First-principles data

compound; space group; system; functional; calculated bandgap energy [eV]; experimental value
SrPbTi2O6; P4/mmm; -0.75% biaxial strain in the (001) plane; PBEsol; 1.86; Pb0.5Sr0.5TiO3 (alloy): optical gap = 3.55 eV (film)
rock-salt EuO; -; uniaxial strain ε = -1% along [111]; PBE; 0.00; unstrained EuO (Fm-3m): band gap = 1.12 eV
ScIn2GaN4; Cmmm; uniaxial ε_[001] = +2.25%, ε_⊥ = 0; PBE; 0.33; -
CdGeN2; P3m1; -; PBEsol+D3(BJ); 0.00; -
CdHgBe2S4; P3m1; -; r2SCAN; 1.27; -
NaGaSeTe; P6_3mc; keeping the InGaSeTe lattice; r2SCAN+D3(BJ); 0.00; -
chalcopyrite ZnGeP2; I-42d; -; r2SCAN; 1.44; band gap = 2.2 eV (chalcopyrite, 298 K)
RbAsF6; R-3; external pressure of 3 GPa; HSE06@PBE; 7.47; -
CdZnSSe; P3m1; -; PBEsol; 0.57; Cd0.5Zn0.5S0.5Se0.5 (wurtzite, P63mc): band gap = 2.43 eV (film, 300 K, optical transmission)
ScBN2; P-62m; on the lattice of AlBN2; PBE+D2; 0.21; -
Sn3Ge3N8; P-6; -3% biaxial (0001) strain at constant perpendicular cell length; PBEsol; 0.95; -
wurtzite AlAs; -; -; HSE06; 2.42; AlAs (F-43m): band gap = 2.15 eV (300 K)
wurtzite-derived MgGeN2; -; -; HSE06@PBE; 4.29; MgGeN2 (Pna21): band gap = 4.28 eV (film, optical transmittance)
Hf3ZrO8; P-4m2; -; GW (G0W0@PBE); 6.06; -
In2TeS; Ima2; uniaxial strain ε = +2% along [100]; LDA; 0.00; -
Ag6SiMoO8; R3; +0.75% biaxial strain in the (10-10) plane; PBE; 0.83; -
Cu2ZnSnSe4; I-42m; external pressure of 4 GPa; revPBE; 0.00; Cu2ZnSnSe4 (kesterite) at ambient pressure: band gap = 1.0 eV (direct)
orthorhombic perovskite RbNbO3; -; -; PBE; 2.67; -
ReSnTe4; P3m1; -; LDA; 0.00; -
Zn4ZrSb2As2; P4/mmm; -; PBEsol; 0.00; -
CsKTeCl6; F-43m; +2% uniaxial strain along [110]; PBEsol; 2.62; -
PtGeSi; I-4m2; -; LDA; 0.00; -
WMoS4; P-6m2; -3% (0001) biaxial strain; HSE06@PBE; 1.37; unstrained WMoS4 (alloy, P63/mmc): band gap = 1.4 eV (photoluminescence at ambient conditions)
PbSnCSe; R3m; external pressure of 2 GPa; HSE06; 0.67; -